B2SbAs (P-4m2) by PET-OMat-S (machine-learned potential) => formation energy 0.3 eV/atom
rhombohedral MoMn$_3$Ge$_4$ (R3, No. 146) by DFT-PBE => density of states within about 0.2 eV of the Fermi level 0.547 states/eV per atom, spin polarisation near the Fermi level 14.29 %, largest spin moment on one atom 2.450 μB
rhombohedral PbFe$_2$HfO$_6$ (R3, No. 146) by PET-OMat-S (machine-learned potential) => bulk modulus 131 GPa
C40 VSi$_2$, -2.4% axial strain in the [11-20] direction by PW91 => density of states within about 0.2 eV of the Fermi level 0.579 states/eV per atom
monoclinic ordered TiGe$_{0.25}$Si$_{1.75}$ (C2, No. 5), shear strain of +3.6% between the [001] and [010] directions by DFT-PBE => density of states within about 0.4 eV of the Fermi level 0.369 states/eV per atom, energy relative to the unstrained cell 3.865 meV/atom, shear stress 2.446 GPa
trigonal Cu$_2$CdSnO$_4$ (P-3m1, No. 164) by DFT-PBEsol => lattice constant a 3.407 Å, lattice constant c 11.45 Å, density 6.093 g/cm³, mean distance to the nearest neighbour 1.894 Å
LiAsSe2 (Cc) by DFT-HSE06 => calculated band gap 0.7 eV; vs experiment: optical gap 1.06 eV (at an unstated temperature)
Sr2GaSbO6 (Fm-3m), +2% biaxial strain in the (110) plane by HSE06@PBE => calculated smallest direct gap 2.401 eV
orthorhombic MgGeO$_2$ (Cmc2$_1$, No. 36) by rev-vdW-DF2 => volume 12 Å³/atom
Ti2VCN2 (P-3m1), -0.8% uniaxial strain along [0001] by DFT-PBE (remark: doubtful) => density of states within about 0.2 eV of the Fermi level 0.467 states/eV per atom, energy relative to the unstrained cell 0.815 meV/atom, uniaxial stress, positive in tension -3.375 GPa
tetragonal ordered Ba$_{0.5}$Ca$_{0.5}$O (P4/mmm, No. 123), cell parameters taken from BaSrO$_2$ by HSE06@PBE => calculated smallest direct gap 4.111 eV
Ge4SSeTe2 (Pm) by SCAN => hole mass (harmonic mean over directions) 0.205 m_e